WTaZrN₃ [P3m1], at 10 GPa by DFT (PBEsol) -> calculated band gap 0.00 eV
WSO6 [P4mm] by HSE06@PBE -> calculated band gap 3.15 eV
In₃GaZn₂O₈ [R3̄m], +2.4% biaxial strain in the (0001) plane by HSE06@PBE -> calculated band gap 2.76 eV
MgZnSi2O6 [Cm] by HSE06@PBE -> calculated band gap 5.61 eV
AlBN2 [P-6m2] by PBE+D3 -> calculated band gap 2.39 eV
cubic perovskite lead metagermanate, +2% uniaxial strain along [001] by DFT (PBEsol) -> calculated band gap 0.00 eV; vs measured: PbGeO3 (phase not stated): optical gap = 3.94 eV (powder, nanostructure, flower-like microstructures of nanorods 100-300 nm wide, optical absorption edge)
Bi₂SbAsSe₃Te₃, two-dimensional crystal by HSEsol -> calculated band gap 1.07 eV
titania [Pca2₁], on the lattice of HfO2 by PBEsol0 -> calculated band gap 4.09 eV; vs measured: unstrained TiO2 (anatase, I41/amd): band gap = 3.3 eV (powder, UV-vis diffuse reflectance)
h-boron nitride [P6₃/mmc], -1.6% uniaxial strain along [1-100] by DFT (r2SCAN) (remark: doubtful: the cell may not be fully relaxed) -> calculated band gap 4.17 eV; vs measured: unstrained BN (hexagonal, P63/mmc): band gap = 6.4 eV (approximate)
CuCsO₂ [Cmcm], +1.5% biaxial strain in the (001) plane, other dimensions held by DFT (PBEsol) -> calculated band gap 0.91 eV
Cd2SSe [I212121], +2% biaxial strain in the (001) plane by HSE06@PBE -> calculated band gap 1.46 eV
δ3-molybdenum mononitride, -3% biaxial strain in the (0001) plane, other dimensions held by DFT (LDA) -> calculated band gap 0.00 eV; vs measured: unstrained MoN (hexagonal, ordered, P63mc): band gap = 0 eV (a metal, no gap)
TiMoP [Pmn21], +2.4% biaxial strain in the (001) plane by WC -> calculated band gap 0.00 eV
MgSnCd₂O₄ [Pmm2], +1.6% biaxial strain in the (001) plane, other dimensions held by PBE0@PBE -> calculated band gap 2.21 eV
γ-silicon nitride by GLLB-SC -> calculated band gap 5.79 eV; vs measured: band gap = 4.8 eV (cubic spinel, powder, soft X-ray absorption and emission spectroscopy)
spinel CdGa2O4 [Fd-3m] by WC (remark: doubtful: the k-points may have missed a band edge, or a crossing of bands) -> calculated band gap 1.50 eV; vs measured: band gap = 3.5 eV (powder, diffuse reflectance)